Computed values

vdW-DF-cx run on Na3VB6O13 in P212121 finished: volume = 10.7 Å³ per atom [measured: volume = 10.77 Å³/atom (273 K, diffraction)]
r²SCAN run on Ti2Ag in I4/mmm finished: volume = 17.1 Å³ per atom
MS2 run on orthorhombic VCsO3 in Pbcm finished: volume = 19.6 Å³ per atom [measured: volume = 19.11 Å³/atom (diffraction)]
vdW-DF3-opt2 run on hcp Y in P63/mmc finished: volume = 31.7 Å³ per atom [measured: volume = 33.01 Å³/atom (diffraction)]